Simulation summary

Crystal; Space group; Case; lab value; Theory; Result
Cd2Zn6S6TeSe; Pm; -; -; HSE06@PBE; computed VBM–CBM gap 1.5 eV
titanium sulfide (TiS); -; film with its surfaces parallel to the (10-10) planes, approximately 8 Å thick, with Te on the outermost S sites; -; HSEsol; computed VBM–CBM gap 0.0 eV
B2 MgAg; -; -; C11 = 83.8 GPa (single crystal, 300 K, ultrasonic pulse-echo), C12 = 56 GPa (B2, single crystal, 298 K), C44 = 48 GPa (B2, single crystal, 298 K); SevenNet-l3i5 (machine-learned potential); "polycrystalline shear modulus in the Voigt-Reuss-Hill approximation 13.23 GPa; E_VRH 37.07 GPa; second-order elastic constant C11 69.67 GPa; second-order elastic constant C12 59.04 GPa; second-order elastic constant C44 23.94 GPa"
Ga4AlPAs4; Imm2, orthorhombic; (100) surface plane, 8.0 Å slab; -; PBEsol; E_surf 0.8 J m⁻²
zinc-blende SnC; F-43m; (110) surface, 7.1 Å film, hydrogen-capped; -; r2SCAN; computed VBM–CBM gap 2.5 eV
CsLuS2; P63/mmc; -; -; PBE; "computed maximum bandgap in the neighbourhood of the Fermi energy 2.161 eV; computed electronic gap between occupied and empty levels 2.161 eV"
SnPb3S2Se2; -; ultrathin sheet; -; PBE; "cell parameter a 4.416 Å; lattice parameter b 8.570 Å; ⟨dNN⟩ 2.739 Å; z_max − z_min of the atomic positions 2.841 Å; average distance from S to its 3 nearest neighbors 2.777 Å"
Sn2GeSe6; C2/m; sheet, 2 layers; -; revTPSS; electron affinity χ 5.5 eV